compound & space group & system & functional & calculated bandgap energy [eV] & measured \\
\hline
GaTaO$_4$ & C2/m & (0 0 1) surface plane, film 12.8 angstroms in thickness & DFT (r2SCAN) & 4.16 & bulk GaTaO4 (P2/c): band gap 4.61 eV (powder, diffuse reflectance) \\
ordered Mg$_{0.5}$Zn$_{0.5}$GaAlO$_4$ & Imm2 & - & GW (G0W0 from HSE06) & 6.41 & - \\
V$_2$CoPd & P4/mmm & (1 1 0) surface plane, film 7.4 angstroms in thickness & WC & 0.00 & - \\
SrGa$_5$ & P6/mmm & (11-20) surface plane, film 6.8 angstroms in thickness & hybrid DFT (HSE06) & 0.00 & - \\
CsNaZnS2 & - & (001) film, about 8 Å thick (on the ordered crystal's own axes), with O for the outermost S & HSEsol & 3.09 & - \\
TaSnSe$_2$ & P-6m2 & (11-20) surface plane, film 6.8 angstroms in thickness & hybrid DFT (HSE06) & 0.00 & - \\
HfZrTiTe$_3$Se$_3$ & Cm & - & HSE06+D3(BJ) & 0.00 & - \\
MoPd$_3$Rh$_5$ & Imm2 & - & rev-vdW-DF2 & 0.00 & - \\
ordered Na$_{0.5}$Li$_{0.5}$CaInF$_6$ & P3 & - & mBJ & 7.67 & - \\
Cu$_2$HgSiS$_2$Se$_2$ & Fmm2 & (1 1 0) surface plane, film 13.9 angstroms in thickness & hybrid DFT (HSE06) & 0.78 & - \\
NbW$_2$Mo & Fm-3m & (1 1 0) surface plane, film 6.7 angstroms in thickness & hybrid DFT (HSE06) & 0.00 & - \\
Mo$_3$Co$_2$NiSi$_3$ & P3m1 & (11-20) surface plane, film 3.8 angstroms in thickness & DFT (r2SCAN) & 0.00 & - \\
CaAs2 & P21/m & - & WC & 0.00 & - \\
Zn$_2$TaN$_3$ & C2/m & - & TASK & 1.69 & Zn2TaN3 (alloy, P63mc): band gap 2.4 eV (film, UV-Vis absorption) \\
Li$_2$BaGeO$_4$ & I-42m & - & vdW-DF-C09 & 3.92 & - \\
HfSSe & C2/m & two-dimensional crystal, 5-layer slab & HISS & 1.73 & - \\